According to RPBE, InNbC2 in P63mc has a hole mass (harmonic mean over directions) of 0.708 m_e.
At the PET-OMAD-S (machine-learned potential) level, SnReTe4 in P2/m (remark: doubtful: it relaxed to a cell whose proportions differ from the given one's by over 8%) shows a formation energy of 0.05 eV per atom.
According to Tersoff (force field), Ge3Si in P-4m2 (-2% biaxial strain parallel to (100)) (remark: without LO-TO splitting) has a highest zone-center phonon of 453 cm⁻¹.
At the DFT-PBEsol level, cubic perovskite potassium metaniobate shows a volume of 12.7 Å³ per atom. When KNbO3 (P4mm) is measured, the volume is 12.98 Å³/atom (diffraction).
At the DFT-HSE06 level, an atomically thin sheet of NiCl2 (nickelous chloride) (under an in-plane biaxial strain of +1.2%) shows a magnetic moment of 0.67 μB per atom.
According to DFT-HSE06, K2TaNbO6 in R3m (-2.25% biaxial strain in the (0001) plane, other dimensions held) (remark: doubtful: the cell may not be fully relaxed) has a calculated smallest direct gap of 3.325 eV.
At the HSE06@PBE level, Na2TaNbO6 in P4/m shows a calculated band gap of 3.77 eV.
At the DFT-PBE level, MnFe2Co in P3m1 shows a Drude plasma energy (along c) of 4.650 eV, a resistivity times mean free path, ρλ (mean over directions) of 5.534 10⁻¹⁶ Ω m², a resistivity times mean free path, ρλ (in the basal plane) of 4.907 10⁻¹⁶ Ω m² and a resistivity times mean free path, ρλ (along c) of 7.435 10⁻¹⁶ Ω m².
At the DFT-PBE level, Hf2Ti3N5 in R-3m (under uniaxial strain of -1.5% in the [0001] direction, other dimensions fixed) shows a mean distance to the nearest neighbour of 2.167 Å, a shortest distance from Ti to its first shell of neighbours of 2.138 Å and a longest distance from Ti to its first shell of neighbours of 2.162 Å.
At the DFT (LDA) level, HfTi2O6 in C2 (remark: doubtful: it includes the strain energy of another functional's geometry) shows a formation energy of -3.25 eV per atom.
According to DFT-PBE, MoTaSi2 in Pmm2 (at a pressure of 2.5 GPa) has a volume of 14.9 Å³ per atom.
According to DFT-PBEsol, YTiO3 in Pm-3m has a lowest optical phonon at the zone centre (negative if imaginary) of -113.3 cm⁻¹.
According to PW91, MoAg in R-3m has a density of states within about 0.2 eV of the Fermi level of 0.783 states/eV per atom and a mean Fermi velocity of 5.840 10⁵ m/s.
At the DFT-PBE level, Y2HfTiO7 in Cm shows a calculated band gap of 2.78 eV.
According to rev-vdW-DF2, Sn3PtSe8 in C2/m (-0.5% biaxial strain parallel to (001)) has a hole mass (harmonic mean over directions) of 0.292 m_e, an energy relative to the unstrained cell of 0.334 meV/atom and a mean in-plane stress, positive in tension of -0.393 GPa.
According to DFT-PBE, rock-salt ScP in Fm-3m has a Poisson's ratio (Hill average) of 0.233, a longitudinal speed of sound in a polycrystal of 7.365 km/s, a transverse speed of sound in a polycrystal of 4.346 km/s and an elastic Debye temperature of 539.5 K.
According to DFT (LDA), WC-type niobium(III) nitride (-2.4% biaxial strain parallel to (10-10)) has a volume of 10.1 Å³ per atom. Measurements on unstrained NbN (P-6m2) find a volume of 10.44 Å³/atom (diffraction).
According to LAK, Mg3Ag2Se4 in P-43m (remark: without LO-TO splitting) has a highest zone-center phonon of 274 cm⁻¹.
At the DFT-PBEsol level, AlIn3P4 in P-43m (on the lattice of AlIn3As4) shows a hole mass (harmonic mean over directions) of 0.091 m_e.
According to DFT-PBEsol, CaZrPd4Bi2 in R-3m has a formation energy of -0.60 eV per atom.
According to SCAN, rocksalt calcium monoselenide in Fm-3m (under uniaxial strain of +1.5% in the [110] direction, other dimensions fixed) (remark: doubtful) has an electron effective mass of 0.40 electron masses.
At the PBE+D3(BJ) level, SnSSe in C2/m (+0.5% uniaxial deformation along [010]) shows a lattice constant a of 13.46 Å, a lattice constant b of 3.776 Å, a lattice constant c of 6.483 Å, a density of 5.242 g/cm³, a mean distance to the nearest neighbour of 2.635 Å and a shortest distance from S to its first shell of neighbours of 2.594 Å.
According to DFT (LDA), AlB3As4 in P-43m has a hole mass (harmonic mean over directions) of 0.226 m_e.
At the rev-vdW-DF2 level, 1T-VS2 in P-3m1 (on the lattice of TiS2) shows an elastic constant C12 of 0.07 GPa, an elastic constant C13 of 7.45 GPa, an elastic constant C33 of 24.93 GPa, an elastic constant C44 of 15.96 GPa, a largest spin moment on one atom of 1.022 μB and a Poisson's ratio (Hill average) of 0.108.
At the PW91 level, Ti6BSi2 in P-62m (shear strain of +3% between the [1-100] and [0001] directions) (remark: doubtful: it includes the strain energy of another functional's geometry) shows an energy relative to the unstrained cell of 4.979 meV/atom.
According to DFT-r2SCAN, Sc4InN5 in R-3m (-0.8% biaxial strain parallel to (0001)) has a calculated band gap of 0.78 eV.
According to PBE+D3(BJ), B2NP in Cm (+1.2% uniaxial strain along [001]) has a lattice constant a of 5.734 Å, a lattice constant b of 2.744 Å, a lattice constant c of 5.015 Å, a density of 2.874 g/cm³, a mean distance to the nearest neighbour of 1.614 Å and a shortest distance from N to its first shell of neighbours of 1.511 Å.
At the SevenNet-0 (machine-learned potential) level, BaSr2Ti3O9 in Cmmm shows a formation energy of -3.16 eV per atom.
According to revPBE, Li2YBiS4 in C2/m has an electron effective mass of 0.42 electron masses.
At the DFT-PBEsol level, Ga3AlAs4 in Pc shows a volume of 23.0 Å³ per atom.
At the optB86b-vdW level, La2ScAlO6 in P4/mmm shows a calculated band gap of 2.97 eV.
According to RPBE, PbSiGe2 in P3m1 (-2.4% uniaxial deformation along [1-100]) (remark: doubtful: the k-mesh, or the interpolation on it, may be too coarse) has a density of states within about 0.2 eV of the Fermi level of 0.136 states/eV per atom.